Measurements on UPt (Cmcm) find a volume of 21.93 Å³/atom (diffraction). rhombohedral U-Pt compound UPt in R-3m was studied in DFT (r2SCAN) (remark: doubtful), where its volume equals 19.1 Å³/atom.
Experimentally, NdSF (P4/nmm) has a volume of 17.88 Å³/atom (diffraction). Within DFT (PBEsol), PbFCl-type NdSF is found to have a volume of 17.2 Å³/atom.
Within MACE-MPA-0 (machine-learned potential), orthorhombic Sc-Ti-In compound Sc5TiIn6 in Immm is found to have a volume of 22.1 Å³/atom.
cubic cesium potassium iridium hydride Cs2KIrH6 in Fm-3m was studied in DFT (r2SCAN), where its volume equals 17.3 Å³/atom.
orthorhombic magnesium zinc sulfide MgZnS2 in Pmc21 was studied in DFT (r2SCAN), where its volume equals 21.1 Å³/atom.
monoclinic scandium chromium copper carbide Sc4CrCuC4 in Cm was studied in MACE-MPA-0 (machine-learned potential), where its volume equals 13.5 Å³/atom.
orthorhombic Cu-Sn compound CuSn2 in Pnma was studied in DFT-LDA, where its volume equals 20.4 Å³/atom.
Within HSE03, tetragonal Ti-Nb compound TiNb4 in I4/m is found to have a volume of 17.7 Å³/atom.
monoclinic titanium tin tantalum selenide TiSn2TaSe8 in P2/m was studied in rev-vdW-DF2, where its volume equals 24.6 Å³/atom.
Within DFT (PBEsol), monoclinic AgGaSe2O8 in C2/m is found to have a volume of 13.5 Å³/atom.
orthorhombic lithium bismuth antimonide Li12Bi3Sb in Imm2 was studied in DFT (r2SCAN), where its volume equals 20.5 Å³/atom.
orthorhombic scandium zinc silicide Sc6Zn5Si in Cmmm was studied in hybrid DFT (HSE06), where its volume equals 18.5 Å³/atom.
rhombohedral SbAt3 in R-3 was studied in PET-MAD-S 1.6+D3(BJ) (machine-learned potential), where its volume equals 43.2 Å³/atom.
triclinic potassium lead chloride K3Pb2Cl8 in P-1 was studied in PET-MAD-S 1.6 (machine-learned potential), where its volume equals 38.2 Å³/atom.
orthorhombic Zn8SeTe7 in Pmm2 was studied in PET-OMat-S (machine-learned potential), where its volume equals 28.8 Å³/atom.
When TiCo2 (Fd-3m) is measured, the volume is 12.55 Å³/atom (diffraction). Within DFT (PBEsol), C15 TiCo2 in Fd-3m is found to have a volume of 11.8 Å³/atom.